First-principles data

Calculations on a sheet of BiSbSeTe2 (+1.5% biaxial strain in its plane) with PET-OMat-S (machine-learned potential) yield an energy relative to the unstrained cell of 2.986 meV/atom and a mean in-plane stress, positive in tension of 0.968 N/m. With PBE+D3(BJ), we obtain for γ-indium(II) selenide (uniaxial strain ∥ [0001]: +3%) a lowest optical phonon at the zone centre (negative if imaginary) of 37.64 cm⁻¹. Calculations on CoRhRuTa (Pmmm, #47) (uniaxial strain ∥ [010]: -3%) with PBEsol yield a lowest optical phonon at the zone centre (negative if imaginary) of 138.3 cm⁻¹. Calculations on rock-salt titanium(III) nitride (Fm-3m, #225) with PBE yield a volume of 10 Å³/atom. When it is measured, the volume is 9.51 Å³/atom (diffraction). Calculations on SbFeO3 (R3m, #160) with revTPSS (remark: not the ground state; doubtful: it includes the strain energy of another functional's geometry) yield a formation energy of -1.2 eV/atom. With PW91, we obtain for NbTaLi2O6 (C2, #5) (uniaxial strain ∥ [001]: +2%) (remark: doubtful) a mean electron effective mass of 2.92 m_e. Calculations on Al8Te3Se3S2 (Pm, #6) with r2SCAN+D3(BJ) yield a formation energy of -0.7 eV/atom. Calculations on Tl2CdSnTe4 (I-42m) (+1.5% uniaxial strain along [110]) with PBE yield a mean transverse strain of -0.335 %. With PBE, we obtain for FeAgC2O6 (R-3, #148) (remark: not the ground state) a hole mass (harmonic mean over directions) of 2.309 m_e, a shear modulus (Hill average) of 26.77 GPa, a Young's modulus (Hill average) of 71.17 GPa, an elastic constant C11 of 162.3 GPa, an elastic constant C12 of 62.60 GPa and an elastic constant C13 of 45.66 GPa. With PBEsol, we obtain for AlIn2P3 (I-4m2, #119) a shear modulus (Hill average) of 35.70 GPa, a Young's modulus (Hill average) of 91.85 GPa, an elastic constant C11 of 127.6 GPa, an elastic constant C12 of 32.47 GPa and an elastic constant C13 of 55.87 GPa. With HSE06, we obtain for w-indium mononitride a calculated smallest direct gap of 0.563 eV. Experiment gives InN (P63mc) a band gap of 0.7 eV (wurtzite, 298 K, approximate). With PBEsol, we obtain for BiSrCa (Imm2, #44) a volume of 35 Å³/atom. With PBEsol, we obtain for InGa5P3As3 (Cm) (-1.5% biaxial strain in the (001) plane) a volume of 22 Å³/atom. Calculations on AlGaIn2SbAs3 (Cm, #8) (uniaxial strain ∥ [100]: -1.5%) with LDA yield an energy relative to the unstrained cell of 1.827 meV/atom and a uniaxial stress, positive in tension of -1.489 GPa. With HSEsol, we obtain for PbZrGeSiO8 (P2, #3) a calculated band gap of 3.2 eV. With PBE+D3(BJ), we obtain for MgSn3O4 (Cm) (+2.4% uniaxial strain along [001], other dimensions held) a calculated band gap of 1.2 eV. With PBEsol, we obtain for Ni3Co (R-3m, #166) a lattice constant a of 2.443 Å, a lattice constant c of 24.04 Å, a density of 9.422 g/cm³, a mean distance to the nearest neighbour of 2.440 Å and a shortest distance from Ni to another atom of 2.438 Å. Calculations on cubic perovskite yttrium monoaluminate (Pm-3m, #221) with r2SCAN yield a lowest optical phonon at the zone centre (negative if imaginary) of -64.78 cm⁻¹. With GW (G₀W₀@PBE), we obtain for CsLiTa2O6 (Pmm2) a calculated smallest direct gap of 5.583 eV. With optB88-vdW, we obtain for PdPtTe2S2 (Pm, #6) (under biaxial strain of +0.8% in the (001) plane) a volume of 22 Å³/atom. Calculations on a sheet of PbO (+2% uniaxial strain along a shortest lattice vector) with PBEsol yield a calculated smallest direct gap of 2.862 eV. With MACE-MPA-0 (machine-learned potential), we obtain for GeZr2SiO8 (Cmmm, #65) (Cmm2-ordered, unlike-pair fraction 80%) an energy relative to the Cmm2 order with 60% unlike pairs of -2.285 meV/atom. Calculations on ordered Ge0.25Si0.75O2 (Cmmm, #65) with PBEsol yield a volume of 8 Å³/atom. With HSE06, we obtain for a sheet of SnSSe (+1.2% biaxial strain in its plane) a calculated band gap of 1.8 eV.